Simulation summary

Within r2SCAN, of the electrons alone, at long wavelengths, Zr3O4F4 (No. 174) is found to have an index of refraction (n) of 1.866 and a birefringence Δn of 0.330. Na2Sm3O10B3 (No. 8) was studied in r2SCAN, of the electrons alone, at long wavelengths, where its index of refraction (n) equals 1.763 and its birefringence Δn equals 0.065. Within HSE06, of the electrons alone, at long wavelengths, AgScS2 (Fd-3m) is found to have an index of refraction (n) of 2.671 and a birefringence Δn of 0.000. Pd3K2Te4 (No. 166) was studied in r2SCAN, of the electrons alone, where its index of refraction (n) equals 2.860 and its birefringence Δn equals 0.129. Within r2SCAN, of the electrons alone, at long wavelengths, PaBiO4 (No. 141) is found to have an index of refraction (n) of 2.530 and a birefringence Δn of 0.044. Within r2SCAN, of the electrons alone, at long wavelengths, ScRbS2 (No. 166) is found to have an index of refraction (n) of 2.260 and a birefringence Δn of 0.309. Within r2SCAN, of the electrons alone, at long wavelengths, ZrTiO4 (Pc) is found to have an index of refraction (n) of 2.358 and a birefringence Δn of 0.137. As measured, ZrTiO4 (Pbcn) has a refractive index of 2.2 (film, at 500 nm). PdPtGe2Se2 (P21) was studied in r2SCAN, of the electrons alone, at long wavelengths, where its index of refraction (n) equals 4.742 and its birefringence Δn equals 0.123. CsBrO3 (No. 160) was studied in r2SCAN, of the electrons alone, at long wavelengths, where its index of refraction (n) equals 1.648 and its birefringence Δn equals 0.122. When it is measured, the refractive index is 1.608 (hexagonal, at 589 nm, in the basal plane). V5K3O14 (No. 157) was studied in r2SCAN, of the electrons alone, at long wavelengths, where its index of refraction (n) equals 2.025 and its birefringence Δn equals 0.505. CaNaHF2 (No. 166) was studied in r2SCAN, of the electrons alone, at long wavelengths, where its index of refraction (n) equals 1.532 and its birefringence Δn equals 0.015. Ag2PbSnTe3 (Pnma) was studied in r2SCAN, of the electrons alone, at long wavelengths, where its index of refraction (n) equals 4.601 and its birefringence Δn equals 0.902. LuNa2CsF6 (No. 4) was studied in r2SCAN, of the electrons alone, at long wavelengths, where its index of refraction (n) equals 1.425 and its birefringence Δn equals 0.016. Within r2SCAN, of the electrons alone, at long wavelengths, Hf2O9P2 (No. 64) is found to have an index of refraction (n) of 1.781 and a birefringence Δn of 0.123. Within r2SCAN, of the electrons alone, at long wavelengths, K2Ca(CO3)2 (R-3m) is found to have an index of refraction (n) of 1.572 and a birefringence Δn of 0.157. Experiment gives it a refractive index of 1.605 (at 589 nm, in the basal plane). Within r2SCAN, of the electrons alone, at long wavelengths, BiNaSe2 (No. 15) is found to have an index of refraction (n) of 3.408 and a birefringence Δn of 0.782. Within r2SCAN, of the electrons alone, at long wavelengths, tetragonal WMgSr2O6 is found to have an index of refraction (n) of 2.013 and a birefringence Δn of 0.011. Within r2SCAN, of the electrons alone, at long wavelengths, Li3NaCsCl5 (No. 6) is found to have an index of refraction (n) of 1.555 and a birefringence Δn of 0.005. Within r2SCAN, of the electrons alone, at long wavelengths, GeB2O5 (No. 33) is found to have an index of refraction (n) of 1.562 and a birefringence Δn of 0.014. β-Li3Sb was studied in r2SCAN, of the electrons alone, at long wavelengths, where its index of refraction (n) equals 2.950 and its birefringence Δn equals 0.000. Within r2SCAN, of the electrons alone, at long wavelengths, Na4BN5 (No. 10) is found to have an index of refraction (n) of 1.698 and a birefringence Δn of 0.292. AgSbP2Se6 (No. 148) was studied in r2SCAN, of the electrons alone, at long wavelengths, where its index of refraction (n) equals 2.945 and its birefringence Δn equals 0.917. TlPtTa (No. 216) was studied in r2SCAN, of the electrons alone, where its index of refraction (n) equals 4.560 and its birefringence Δn equals 0.000. GaSb was studied in r2SCAN, of the electrons alone, where its index of refraction (n) equals 3.954 and its birefringence Δn equals 0.000. As measured, it has a refractive index of 3.8 (at 10600 nm, 298 K). Within LDA, of the electrons alone, Ti2BiRbO6 (No. 44) is found to have an index of refraction (n) of 2.508 and a birefringence Δn of 0.292. Within r2SCAN, of the electrons alone, at long wavelengths, TiNa2O3 (No. 12) is found to have an index of refraction (n) of 1.907 and a birefringence Δn of 0.373. Within r2SCAN, of the electrons alone, at long wavelengths, YKS2 (No. 166) is found to have an index of refraction (n) of 2.102 and a birefringence Δn of 0.244. Within r2SCAN, of the electrons alone, at long wavelengths, perovskite-type TaRbO3 is found to have an index of refraction (n) of 2.270 and a birefringence Δn of 0.000. scheelite-type YAsO4 (I41/a) was studied in r2SCAN, of the electrons alone, at long wavelengths, where its index of refraction (n) equals 1.921 and its birefringence Δn equals 0.039. Within r2SCAN, of the electrons alone, at long wavelengths, MoCdSr2O6 (No. 12) is found to have an index of refraction (n) of 2.170 and a birefringence Δn of 0.019. KNa2LiS2O8 (No. 147) was studied in r2SCAN, of the electrons alone, at long wavelengths, where its index of refraction (n) equals 1.529 and its birefringence Δn equals 0.006. BeC7N2 (No. 119) was studied in r2SCAN, of the electrons alone, where its index of refraction (n) equals 2.301 and its birefringence Δn equals 0.046.